- AlB2-type yttrium disilicide: DFT-LDA density of states within about 0.2 eV of the Fermi level 0.603 states/eV per atom
- Ge1 Ru1 Si1 (#129): DFT (PBEsol) density of states within about 0.2 eV of the Fermi level 0.281 states/eV per atom, shear modulus (Hill average) 83.65 GPa, Young's modulus (Hill average) 214.7 GPa, elastic constant C11 265.6 GPa, elastic constant C12 127.2 GPa, elastic constant C13 86.14 GPa
- YCu2In (Fm-3m), on the lattice of YAg2In: DFT (PBEsol) density of states within about 0.2 eV of the Fermi level 0.410 states/eV per atom, mean Fermi velocity 6.593 10⁵ m/s
- calcium lead phosphide CaPb₂P₂ (#164), at the lattice parameters of CaCd₂P₂: DFT (r2SCAN) density of states within about 0.2 eV of the Fermi level 0.230 states/eV per atom
- alpha-ThSi2-type lanthanum disilicide, at the lattice parameters of SrSi₂: DFT (r2SCAN) density of states within about 0.2 eV of the Fermi level 0.429 states/eV per atom, Drude plasma energy (mean over directions) 4.725 eV, Drude plasma energy (in the basal plane) 4.811 eV, Drude plasma energy (along c) 4.548 eV, resistivity times mean free path, ρλ (mean over directions) 15.46 10⁻¹⁶ Ω m², resistivity times mean free path, ρλ (in the basal plane) 14.88 10⁻¹⁶ Ω m²
- rock-salt HfN (Fm-3m), +3% uniaxial strain along [001]: optB86b-vdW density of states within about 0.2 eV of the Fermi level 0.315 states/eV per atom, mean Fermi velocity 10.42 10⁵ m/s, Drude plasma energy (mean over directions) 9.066 eV, Drude plasma energy (in the basal plane) 9.185 eV, Drude plasma energy (along c) 8.824 eV, resistivity times mean free path, ρλ (mean over directions) 6.677 10⁻¹⁶ Ω m² [experiment: HfN (Fm-3m): plasma energy = 7.3 eV (film, 295 K, Drude-Lorentz fit to published optical spectra), plasma energy = 8.01 eV (film, 295 K, Drude-Lorentz fit to published optical spectra), plasma energy = 8.09 eV (film, 295 K, Drude-Lorentz fit to published optical spectra)]
- beta-MgPd3 (Pm-3m): DFT (r2SCAN) density of states within about 0.2 eV of the Fermi level 0.861 states/eV per atom, mean Fermi velocity 3.346 10⁵ m/s, Drude plasma energy (mean over directions) 6.056 eV, resistivity times mean free path, ρλ (mean over directions) 8.374 10⁻¹⁶ Ω m²
- hexagonal niobium diboride: SCAN density of states within about 0.2 eV of the Fermi level 0.329 states/eV per atom, mean Fermi velocity 8.591 10⁵ m/s
- hcp yttrium (#194): DFT (r2SCAN) density of states within about 0.2 eV of the Fermi level 1.865 states/eV per atom, mean Fermi velocity 2.800 10⁵ m/s, Drude plasma energy (mean over directions) 3.894 eV, Drude plasma energy (in the basal plane) 3.186 eV, Drude plasma energy (along c) 5.019 eV, resistivity times mean free path, ρλ (mean over directions) 10.88 10⁻¹⁶ Ω m²
- D022 NbAl3 (I4/mmm): DFT (PBEsol) density of states within about 0.2 eV of the Fermi level 0.134 states/eV per atom, Drude plasma energy (mean over directions) 1.686 eV, Drude plasma energy (in the basal plane) 1.631 eV, Drude plasma energy (along c) 1.791 eV, resistivity times mean free path, ρλ (mean over directions) 72.11 10⁻¹⁶ Ω m², resistivity times mean free path, ρλ (in the basal plane) 79.58 10⁻¹⁶ Ω m²
- ScCuAs2 (P4/nmm), on the lattice of YCuAs2: DFT (PBEsol) density of states within about 0.2 eV of the Fermi level 0.306 states/eV per atom
- tantalum zirconium carbide TaZrC₂ (#123): DFT (PBE) density of states within about 0.2 eV of the Fermi level 0.281 states/eV per atom, mean Fermi velocity 7.625 10⁵ m/s